DFT results

Compound	Space group	System	Method	Remark	Result	observed
Sn₃VTi₄	I4/mmm	-	MN15-L	-	mean density of states in a window of roughly ±0.2 eV centred on EF 0.688 states/eV per atom; highest spin magnetic moment among all atomic sites 1.776 Bohr magnetons	-
CuLi₄Br₅	R3m	+1% uniaxial strain parallel to [112̄0]	AM05	-	harmonic mean of the directional hole effective masses 1.288 m_0	-
RuLa₂LiO₆	C2/m	-3.6% (001) biaxial strain	HSE	-	longest center-to-vertex distance in the La coordination polyhedron 2.487 Å; ε⊥ (normal to the (001) plane) 2.668 %	-
CdB₂O₃F₂	P31m	-	rev-vdW-DF2	-	formation enthalpy -2.39 eV per atom	-
AlGa₂NiCu₂Ti₃	Amm2	-	SevenNet-0 (machine-learned potential)	without LO-TO splitting	highest-frequency Γ mode without LO–TO splitting 301 cm^-1	-
C₂₂F₁₄ (perfluoropentacene)	C2/m	-	r²SCAN+D3(BJ)	-	lowest optical-branch frequency at the BZ center (negative for an imaginary mode) 24.73 cm^-1	-
In₄AgNi₂	R3̄m	-	BEEF-vdW	-	formation enthalpy -0.03 eV per atom	-
Rb2TeO2F4	I4/m	-	HSE	-	calculated energy band gap 5.38 eV	-
InGa3N4	Pmm2	-	MS-B86bl	-	calculated energy band gap 0.86 eV	In0.25Ga0.75N (alloy, wurtzite, P63mc): band gap 2.71 eV (film, spectroscopic ellipsometry)
Co₂FeGe₄	C2/m	-	GGA-PBEsol	-	minimum first-shell coordination distance d_min of Ge 2.250 Å; longest center-to-vertex distance in the Ge coordination polyhedron 2.473 Å	-
ScF₃ (scandium fluoride)	Pm3̄m	-3% uniaxial strain parallel to [110]	GGA-PBEsol	-	atomic volume 16.2 Å³/atom	unstrained ScF3 (Pm-3m): volume 16.15 Å³/atom (300 K, diffraction)
NbTaSc₂O₈	Pnc2	+2.4% (001) biaxial strain	GGA-PBEsol	-	harmonic mean of the directional hole effective masses 2.108 m_0; ΔE vs. the undeformed cell 13.40 meV per atom; mean in-plane stress (negative in compression) 7.938 GPa	-